Simulation summary

BEEF-vdW predicts that cubic CePt<sub>2</sub> (space group Fd-3m, cubic) has a mean atomic volume of 20.1 Å^3/atom. PBE0 predicts that monoclinic TlAsSe2 (space group P21/c, monoclinic) (remark: it relaxed far from the starting structure) has a mean atomic volume of 30.7 Å^3/atom. Experimentally, it has a volume of 27.29 Å³/atom (293 K, diffraction). r²SCAN gives Sb2O3 (space group Fd-3m) a mean atomic volume of 18.1 Å^3/atom. When Sb2O3 (Fd-3m) is measured, the volume is 17.17 Å³/atom (diffraction). optB88-vdW predicts that triclinic KSbSe<sub>2</sub> (space group P-1, triclinic) has a mean atomic volume of 30.9 Å^3/atom. When KSbSe2 (P-1) is measured, the volume is 30.48 Å³/atom (diffraction). rVV10 gives Cs2Hg3I8 (space group Cm) a mean atomic volume of 45.0 Å^3/atom. As measured, it has a volume of 45.23 Å³/atom (294 K, diffraction). optB86b-vdW gives monoclinic MnB<sub>4</sub> (space group P2<sub>1</sub>/c, monoclinic) a mean atomic volume of 7.2 Å^3/atom. Experiment gives MnB4 (C2/m) a volume of 7.33 Å³/atom (diffraction). r²SCAN+rVV10 gives UO2 (space group Fm-3m) a mean atomic volume of 13.5 Å^3/atom. When it is measured, the volume is 13.63 Å³/atom (diffraction). rev-vdW-DF2 gives rock salt AgF a mean atomic volume of 15.2 Å^3/atom. Measurements on it find a volume of 14.89 Å³/atom (diffraction). LDA predicts that defect stannite HgIn<sub>2</sub>Te<sub>4</sub> has a mean atomic volume of 33.0 Å^3/atom. Experiment gives HgIn2Te4 (I-4) a volume of 33.81 Å³/atom (diffraction). optB88-vdW gives scheelite-type BaWO4 (space group I41/a) a mean atomic volume of 16.9 Å^3/atom. PBE0 predicts that rock salt TiN (space group Fm-3m, cubic) has a mean atomic volume of 9.3 Å^3/atom. In the lab, it shows a volume of 9.49 Å³/atom (diffraction). SCAN predicts that orthorhombic perovskite SmScO<sub>3</sub> has a mean atomic volume of 12.6 Å^3/atom. As measured, it has a volume of 12.70 Å³/atom (diffraction). r²SCAN predicts that α-SrSiO3 (space group C2/c) has a mean atomic volume of 14.9 Å^3/atom. Experimentally, SrSiO3 (C2/c) has a volume of 14.92 Å³/atom (293 K, diffraction). r²SCAN-L predicts that sulvanite Cu<sub>3</sub>NbS<sub>4</sub> has a mean atomic volume of 20.8 Å^3/atom. Experiment gives it a volume of 20.80 Å³/atom (294 K, diffraction). HSE06+D3 gives MnPt (space group P4/mmm) a mean atomic volume of 14.5 Å^3/atom. When it is measured, the volume is 13.79 Å³/atom (diffraction). optB86b-vdW gives monoclinic K<sub>2</sub>EuSiSe<sub>5</sub> (space group P2<sub>1</sub>/c, monoclinic) a mean atomic volume of 27.8 Å^3/atom. In the lab, K2EuSiSe5 (P21/c) shows a volume of 28.44 Å³/atom (171 K, diffraction).